DFT results

Calculations on NiCo2HfO6 (R3) (+0.8% biaxial strain in the (0001) plane) with DFT-PBEsol (remark: doubtful) yield a direction-averaged hole mass m_h (harmonic mean) of 3.419 m₀.
Calculations on ordered Mg0.4Zn0.6S0.2Se0.8 (No. 160) with DFT-r2SCAN yield an effective mass of electrons of 0.16 m₀.
Calculations on Al4Ni2IrRu (No. 25) with PET-OMat-S (machine-learned potential) yield a cell volume per atom of 12.9 A^3/atom.
With DFT (LDA), we obtain for AlVO3 (C2/m) (spins parallel) a largest atomic spin magnetic moment of 1.379 Bohr magnetons.
With DFT-HSE06, we obtain for Li8Pd (No. 139) (remark: doubtful: it includes the strain energy of another functional's geometry) a formation energy of -0.15 eV per atom.
Calculations on Li2SrSiTe4 (No. 23) with SOGGA yield an effective mass of electrons of 0.30 m₀.
With DFT (LDA), we obtain for ZnTlSbBr6 (No. 149) (using the TlCdSbBr6 cell parameters) (remark: doubtful) an effective mass of electrons of 0.64 m₀.
Calculations on BiAgSrBa (No. 216) with AM05 (remark: without LO-TO splitting) yield a highest Γ-point phonon frequency of 103 1/cm.
Calculations on MnZrGe (No. 139) ([001] axis strained by +2.25%, remaining dimensions unchanged) with SevenNet-l3i5 (machine-learned potential) yield an E_strained − E_unstrained of 4.623 meV per atom and a tension-positive uniaxial stress of 3.784 GPa.
With SevenNet-l3i5 (machine-learned potential), we obtain for Ti2AlC MAX phase (P63/mmc) (-2% uniaxial strain along [0001]) an E_strained − E_unstrained of 3.863 meV per atom and a tension-positive uniaxial stress of -4.443 GPa.
Calculations on Lu6TeO12 (R-3) (on the lattice of Sc6TeO12) with SOGGA11 yield a calculated band gap of 3.38 eV.
Calculations on SrCa3Ge6 (Pm) with HISS yield a cell volume per atom of 28.5 A^3/atom.
Calculations on Co2Fe2Mn3 (No. 8) with PET-OMat-S (machine-learned potential) (remark: without LO-TO splitting) yield a highest Γ-point phonon frequency of 300 1/cm.
With BEEF-vdW, we obtain for Al5Mn3 (No. 65) a magnetic moment of 0.00 μ_B/atom.
With AM05, we obtain for Nb3TiSi2Sn2 (P-3m1) (P-3m1 order with 5% unlike pairs) (remark: doubtful: it includes the strain energy of another functional's geometry) a ΔE relative to the P3m1 configuration of 3.035 meV per atom.
When Fe2Hf (Fd-3m) is measured, the saturation moment per atom is 1.12 μB (4.2 K, saturation magnetization). Calculations on Fe2Hf (No. 227) with HISS yield a magnetic moment of 1.33 μ_B/atom.